GGA-PBEsol gives hexagonal YScCTe (No. 186) a density of states within about 0.4 eV of the Fermi level of 0.249 states/eV per atom. HSE gives monoclinic UFe₄Al₈ (No. 12) a density of states within about 0.4 eV of the Fermi level of 0.370 states/eV per atom, a spin polarisation near the Fermi level of -24.89 % and a largest spin moment on one atom of 2.492 μB. Experiment gives UFe4Al8 (I4/mmm) an ordered moment of 1.08 μB (single crystal, for Fe, 4.2 K, single-crystal neutron diffraction). GGA-PBEsol predicts that tetragonal GdNi₄As₂ (No. 136) has a density of states within about 0.4 eV of the Fermi level of 0.781 states/eV per atom, a spin polarisation near the Fermi level of -4.43 %, a shear modulus (Hill average) of 73.15 GPa, a Young's modulus (Hill average) of 191.1 GPa, an elastic constant C11 of 227.5 GPa and an elastic constant C12 of 121.8 GPa. optB88-vdW predicts that a neutral Na vacancy in Na3N (Pm-3m) (32-atom cell) has a density of states within about 0.4 eV of the Fermi level of 0.771 states/eV per atom. BEEF-vdW predicts that Mo2ReSnS8 (Imm2) has a density of states within about 0.4 eV of the Fermi level of 0.112 states/eV per atom. r2SCAN+D3(BJ) gives monoclinic TaPt₂S₂Se₄ (No. 8) a density of states within about 0.4 eV of the Fermi level of 0.365 states/eV per atom. r2SCAN+SOC predicts that rhombohedral Hf₆ZrCN₆ (No. 160) has a density of states within about 0.4 eV of the Fermi level of 0.278 states/eV per atom. BEEF-vdW predicts that orthorhombic Sc₆IrCo₅ (No. 65) has a density of states within about 0.4 eV of the Fermi level of 0.501 states/eV per atom, a spin polarisation near the Fermi level of 15.20 % and a largest spin moment on one atom of 0.557 μB. r²SCAN predicts that neutral antisite Y on the In sublattice in tetragonal Y₄In₂O (No. 139) (35-atom cell) has a density of states within about 0.4 eV of the Fermi level of 0.608 states/eV per atom. r²SCAN predicts that a neutral Mg monovacancy in rhombohedral Ba₂Mg₃Ag (No. 166) (24-atom cell) has a density of states within about 0.4 eV of the Fermi level of 0.822 states/eV per atom. WC gives tetragonal NbPd₉Al₂ (No. 123) a density of states within about 0.4 eV of the Fermi level of 0.482 states/eV per atom. HSE gives S substituting for O in Sr2ZrAlO6 (I4/mmm) (1 in 18) a density of states within about 0.4 eV of the Fermi level of 0.349 states/eV per atom.